{"compound": "Cu5GaSe6", "space_group": "Fmm2", "method": "r2SCAN", "average volume per atom [A^3/atom]": 21}
{"compound": "BiBa2SbO6", "space_group": "Pn-3, no. 201", "experiment": "BiBa2SbO6 (R-3): volume = 15.66 Å³/atom (diffraction)", "method": "r2SCAN", "average volume per atom [A^3/atom]": 16}
{"compound": "YK2P2S7", "space_group": "C2, no. 5", "method": "r2SCAN+rVV10", "average volume per atom [A^3/atom]": 26}
{"compound": "C15H15AsMoO3Si", "space_group": "P-1, no. 2", "method": "r2SCAN+rVV10", "average volume per atom [A^3/atom]": 11}